Computed values

PBEsol predicts that YZnGa2Al4 (P4/mmm) has a volume per atom of 18.3 Å^3/atom.

r²SCAN+D4 predicts that magnesite (magnesium carbonate) (R-3c) (P = 15 GPa) has a volume per atom of 8.3 Å^3/atom. In the lab, MgCO3 (R-3c) at ambient pressure shows a volume of 9.30 Å³/atom (diffraction).

HISS predicts that KGaGeSe2S2 (C2) has a volume per atom of 27.7 Å^3/atom.

PBEsol gives Ag2Ge2Si2As5P (P1) a volume per atom of 22.3 Å^3/atom.